Computed values

| formula | space group | case | theory | remark | result | lab value |
|---|---|---|---|---|---|---|
| AlN2Y | P3m1 | - | DFT (PBEsol) | without LO-TO splitting | top optical phonon 705 cm⁻¹ | - |
| Heusler AlCu2Ti | - | at 4 GPa | DFT-LDA | - | density of states within about 0.2 eV of the Fermi level 0.410 states/eV per atom; mean Fermi velocity 5.038 10⁵ m/s | - |
| MgS2 | Pa-3 | - | PET-OMAD-S (machine-learned potential) | - | volume 18.6 Å³ per atom | - |
| ordered Zn0.5Hg0.5Te | P-4m2 | - | DFT (PBE) | - | bulk modulus 38 GPa | - |
| CMoN2Ti2 | I4mm | - | PET-OMat-S (machine-learned potential) | - | volume 10.0 Å³ per atom | - |
| InNaSe2 | R-3m | at 2 GPa | DFT (PBEsol) | - | calculated smallest direct gap 1.280 eV | - |
| H-phase AlNTi2 | - | -2.4% biaxial strain in the (0001) plane | DFT (PBEsol) | - | resistivity from phonons at 300 K (in the basal plane) 14.72 μΩ cm; resistivity from phonons at 300 K (along c) 21.56 μΩ cm; electron-phonon coupling constant λ 0.244; electrons' mean free path at 300 K 9.287 nm | unstrained AlNTi2 (P63/mmc): resistivity 39 μΩ cm (295 K) |
| Zn2TeSe | P-4m2 | - | DFT (PBEsol) | - | shear modulus (Hill average) 25.18 GPa; Young's modulus (Hill average) 65.59 GPa; highest zone-centre vibration of the computed cell 195.9 cm⁻¹; energy of mixing from ZnSe and ZnTe in the F-43m structure 22.82 meV/atom; Poisson's ratio (Hill average) 0.303; longitudinal speed of sound in a polycrystal 3.994 km/s | - |